First-principles data

LaScMoO6 (space group P312) was studied in r2SCAN meta-GGA, where its r2SCAN-calculated gap in the absence of spin-orbit effects equals 2.94 eV.
Sr2AuSb (space group Fm-3m) was studied in r2SCAN meta-GGA, where its r2SCAN-calculated gap in the absence of spin-orbit effects equals 0.82 eV.
Within r2SCAN meta-GGA, ordered Cs0.25Rb0.5K0.25Cl (space group P2/m) is found to have a r2SCAN-calculated gap in the absence of spin-orbit effects of 5.56 eV.
Within r2SCAN meta-GGA, SrCuInS3 (space group Cmcm) is found to have a r2SCAN-calculated gap in the absence of spin-orbit effects of 0.84 eV.
Within r2SCAN meta-GGA, ordered Sc0.5Al0.5N (space group Pmc21) is found to have a r2SCAN-calculated gap in the absence of spin-orbit effects of 3.42 eV.
Within r2SCAN meta-GGA, thortveitite-type Ca2As2O7 (space group C2/m) is found to have a r2SCAN-calculated gap in the absence of spin-orbit effects of 4.47 eV.
bismuth indate (BiInO3) (space group R3c) was studied in r2SCAN meta-GGA, where its r2SCAN-calculated gap in the absence of spin-orbit effects equals 3.54 eV.
Within r2SCAN meta-GGA, TiS2 (space group R-3m) is found to have a r2SCAN-calculated gap in the absence of spin-orbit effects of 0.12 eV. Experiment gives TiS2 (C6, P-3m1) an optical gap of 0.7 eV (298 K, Ti1+xS2, x near 0).
Within r2SCAN meta-GGA, C11H15ClN4O (space group P-1) is found to have a r2SCAN-calculated gap in the absence of spin-orbit effects of 3.22 eV.
Within r2SCAN meta-GGA, Na3Ca2AuO6 (space group C2/m) is found to have a r2SCAN-calculated gap in the absence of spin-orbit effects of 2.04 eV.
antimonyl bromide (SbOBr) (space group C2/m) was studied in r2SCAN meta-GGA, where its r2SCAN-calculated gap in the absence of spin-orbit effects equals 2.51 eV.
CaBi2S4 (space group Cmcm) was studied in r2SCAN meta-GGA, where its r2SCAN-calculated gap in the absence of spin-orbit effects equals 1.43 eV.
Within r2SCAN meta-GGA, C15H13FO3S (space group P-1) is found to have a r2SCAN-calculated gap in the absence of spin-orbit effects of 3.45 eV.
Tl3InF6 (space group Fm-3m) was studied in r2SCAN meta-GGA, where its r2SCAN-calculated gap in the absence of spin-orbit effects equals 2.99 eV.
Ba4BiTe2Br (space group I4/mmm) was studied in r2SCAN meta-GGA, where its r2SCAN-calculated gap in the absence of spin-orbit effects equals 0.76 eV.
Within r2SCAN meta-GGA, C30H34P2S2 (space group P1) is found to have a r2SCAN-calculated gap in the absence of spin-orbit effects of 2.02 eV.
Cu2HfSe2S (space group C2/m) was studied in r2SCAN meta-GGA, where its r2SCAN-calculated gap in the absence of spin-orbit effects equals 0.82 eV.
SnTaF7 (space group P21/m) was studied in r2SCAN meta-GGA, where its r2SCAN-calculated gap in the absence of spin-orbit effects equals 4.62 eV.
Ag3VS4 (space group P-43m) was studied in r2SCAN meta-GGA, where its r2SCAN-calculated gap in the absence of spin-orbit effects equals 0.89 eV.
germanous oxide (GeO) (space group Imm2) was studied in r2SCAN meta-GGA, where its r2SCAN-calculated gap in the absence of spin-orbit effects equals 2.63 eV.
Within r2SCAN meta-GGA, Cs2CaCe2Se6 (space group C2/m) is found to have a r2SCAN-calculated gap in the absence of spin-orbit effects of 1.25 eV.
Ac2PH2Cl (space group P-3m1) was studied in r2SCAN meta-GGA, where its r2SCAN-calculated gap in the absence of spin-orbit effects equals 1.87 eV.
Within r2SCAN meta-GGA, C8H10N6O5 (space group P21) is found to have a r2SCAN-calculated gap in the absence of spin-orbit effects of 2.60 eV.
NaTa(AsO4)2 (space group C2/m) was studied in r2SCAN meta-GGA, where its r2SCAN-calculated gap in the absence of spin-orbit effects equals 2.83 eV.
Within r2SCAN meta-GGA, KSrAsO4 (space group P212121) is found to have a r2SCAN-calculated gap in the absence of spin-orbit effects of 4.87 eV.
Within r2SCAN meta-GGA, Sr2CaPN (space group P4/mmm) is found to have a r2SCAN-calculated gap in the absence of spin-orbit effects of 0.66 eV.
strontium metagermanate (SrGeO3) (space group R-3) was studied in r2SCAN meta-GGA, where its r2SCAN-calculated gap in the absence of spin-orbit effects equals 4.26 eV. As measured, SrGeO3 (cubic perovskite, Pm-3m) has a band gap of 2.7 eV.
MgGeS3 (space group P21/c) was studied in r2SCAN meta-GGA, where its r2SCAN-calculated gap in the absence of spin-orbit effects equals 2.83 eV.
Within r2SCAN meta-GGA, Rb2PoCl6 (space group Fm-3m) is found to have a r2SCAN-calculated gap in the absence of spin-orbit effects of 3.45 eV.
PbMgCr2O8 (space group P-3m1) was studied in r2SCAN meta-GGA, where its r2SCAN-calculated gap in the absence of spin-orbit effects equals 2.57 eV.
ordered Rb1.5Na0.5ThS3 (space group C2/m) was studied in r2SCAN meta-GGA, where its r2SCAN-calculated gap in the absence of spin-orbit effects equals 3.34 eV.
ThS2Br2 (space group P-1) was studied in r2SCAN meta-GGA, where its r2SCAN-calculated gap in the absence of spin-orbit effects equals 2.52 eV.